Computed values

r²SCAN gives Cd incorporated on the Ag sublattice (CdAg) in L12 Au₃Ag (substitution level 1/8) a lattice parameter along the a axis of 4.126 Å, an average bond length at the dopant site (12 nearest neighbors) of 2.929 Å and a change in average atomic volume of 0.439 %.
LDA gives hexagonal MnNiGe (P63/mmc) a DOS near E_F (about ±0.2 eV) of 0.731 states/eV per atom, a spin polarization around the Fermi energy of -14.99 % and a largest on-site spin moment of 2.521 μB.
PBEsol predicts that a (001)-oriented surface of CsI (caesium iodide) (Fm-3m) (11.5 Å thick) has a surface energy per unit area of 0.1 J m⁻².
PBE+D3 predicts that Ga₂CO (P3m1) has a calculated band gap E_g of 0.0 eV.
LAK predicts that a (11-20)-oriented surface of GaAlAsSb (P3m1) (6.2 Å thick) has a valence band maximum below the vacuum level of 5.2 eV.
LDA gives a (10-10)-oriented surface of δ2-molybdenum mononitride (5.0 Å thick) a calculated band gap E_g of 0.0 eV. Experimentally, bulk MoN (hexagonal, ordered, P63mc) has a band gap of 0 eV (a metal, no gap).
PBE0@PBE gives N substituting for O (site 3 of 3) in Al4CO4 (Cmc21) (1 in 16) a calculated max. energy gap near E_F of 2.727 eV, a calculated E_LUMO − E_HOMO of 2.725 eV, a M_tot per cell of 1 μB and a largest on-site spin moment of 0.218 μB.
MACE-MPA-0 (machine-learned potential) predicts that Ba2TiNbO6 (P4/mmm) has a cell volume per atom of 14 Å3/atom.
PBE predicts that Ta incorporated on the Pb sublattice (TaPb) (site 2 of 2) in LiBiPb₂O₆ (R3) (substitution level 1/6) (remark: doubtful: it includes the strain energy of another functional's geometry) has a substitution energy E_sub of -7.0 eV.
LDA gives a (010)-oriented surface of BAlN₂ (Pmn2₁) (20.2 Å thick) (remark: doubtful: it includes the strain energy of another functional's geometry) a surface energy per unit area of 6.1 J m⁻².
SevenNet-l3i5 (machine-learned potential) gives Be3FeCoZn3 (P-4m2) a cell volume per atom of 11 Å3/atom.
LDA gives a nanosheet of Mo₄S₃Te₅ (Pm) (layer count 1) a DOS near E_F (about ±0.2 eV) of 0.315 states/eV per atom.
PET-MAD-S 1.6 (machine-learned potential) predicts that Si₂CGe (P3m1) has a formation energy from the elements of 0.3 eV/atom.
HSE06@PBE predicts that the (11-20) surface of GeSiC2 (R3m) (6.3 Å film, hydrogen-capped) has an electron affinity of 2.0 eV.
PBE predicts that a (010)-oriented film of Ga₂Se₃ (gallium sesquiselenide) (thickness: approx. 12 Å) has a valence band maximum below the vacuum level of 5.4 eV.
r²SCAN predicts that a neutral Ru vacancy (VRu) in RuO₂ (ruthenia) (Pa-3) (24-site supercell, μ_O at the O-rich limit) (remark: doubtful: it includes the strain energy of another functional's geometry) has a formation enthalpy of 1.5 eV.
PBEsol gives P incorporated on the Si sublattice (PSi) (next to 4 Si) in Sn₂GeSi₅ (R3m) (substitution level 1/20) a DOS near E_F (about ±0.4 eV) of 0.139 states/eV per atom.
PBEsol predicts that a neutral Ti vacancy (VTi) in TiNbAlC (P-6m2) (32-atom simulation cell, +0.5% equibiaxial strain parallel to (0001)) has an average outward displacement of the defect's nearest neighbors of 0.074 Å and a largest displacement of a host atom of 0.077 Å.
PBEsol gives a (100)-oriented surface of HfZr₅Au₂Ag (Fmm2) (6.9 Å thick) a calculated band gap E_g of 0.0 eV.
HSE06 gives a nanosheet of CeZrO₂S₂ (R3m) (layer count 1) a calculated E_g^dir of 2.295 eV.
PBEsol predicts that a (110)-oriented surface of hawleyite (cadmium monosulfide) (6.2 Å thick) has an electron affinity of 4.1 eV. Experimentally, CdS (P63mc) has an electron affinity of 4.8 eV (single crystal, photoemission).
r²SCAN gives Ga incorporated on the Si sublattice (GaSi) (site 2 of 4) in CoPtNi₂Si₄ (Pm) (dopant: Ga, 12.5%) a lattice parameter along the a axis of 5.240 Å, a b-axis lattice constant of 3.313 Å, a cell length c of 5.887 Å, an average bond length at the dopant site (8 nearest neighbors) of 2.521 Å and a change in average atomic volume of 1.246 %.
PBEsol gives a (110)-oriented film of GaP (gallium monophosphide) (about 8 Å thick, with arsenic in place of the outermost phosphorus) a calculated band gap E_g of 0.9 eV.
r²SCAN predicts that Ta incorporated on the Ti sublattice (TaTi) (site 2 of 2) in HfZrTi₂O₈ (P2) (substitution level 1/4) has a lattice parameter along the a axis of 4.793 Å, a b-axis lattice constant of 5.652 Å, a cell length c of 5.089 Å, an average bond length at the dopant site (4 nearest neighbors) of 1.956 Å and a change in average atomic volume of 1.609 %.
LDA gives As incorporated on the Te sublattice (AsTe) (next to 1 Cd and 3 Zn) in CdZn₅S₃Te₃ (P3m1) (substitution level 1/9) a calculated E_LUMO − E_HOMO of 0.000 eV.
GLLB-SC gives a sheet of Ge2SeS (Pmc21) (1 layer) a calculated band gap E_g of 2.1 eV. When bulk Ge2SeS (alloy, Pnma) is measured, the band gap is 1.28 eV (optical absorption).
PBE gives the (110) surface of PtCuAl4 (Cmme) (8.9 Å film) a work function φ of 4.5 eV.
PET-OMat-S (machine-learned potential) predicts that the (100) surface of Ti2Mo2CN (Imm2) (4.2 Å film) has a surface energy per unit area of 1.9 J m⁻².
r²SCAN gives Fe incorporated on the Pt sublattice (FePt) (12-fold site) in Pt₅HgP (P4/mmm) (substitution level 1/20) a DOS near E_F (about ±0.4 eV) of 0.406 states/eV per atom, a spin polarization around the Fermi energy of -16.13 %, a M_tot per cell of 3.55 μB and a largest on-site spin moment of 3.367 μB.
PBE+D3 gives a (100)-oriented surface of orthorhombic zinc germanium dinitride (8.3 Å thick) an electron affinity of 4.1 eV.
PBE+D3(BJ) gives a neutral S vacancy in HfSSe (P-6m2) (24-atom cell) a DOS near E_F (about ±0.4 eV) of 0.192 states/eV per atom.
PBE predicts that Se incorporated on the Sb sublattice (SeSb) in Al₅As₃Sb₂ (C2) (substitution level 1/6) (remark: doubtful) has a substitution energy E_sub of -0.3 eV.